PET-OMAD-S (machine-learned potential) gives Lu4PtAuAg2 (space group R-3m) a V/N of 20.9 Å³/atom.

PET-OMat-S (machine-learned potential) predicts that CsCl-type AgGd has a V/N of 25.0 Å³/atom. Measurements on it find a volume of 24.37 Å³/atom (diffraction).

PET-OMat-S (machine-learned potential) gives PtSe (space group P4_2/mmc) a V/N of 22.2 Å³/atom.

DFT (PBEsol) predicts that Zr3As (space group P6_3/mmc) has a V/N of 19.5 Å³/atom.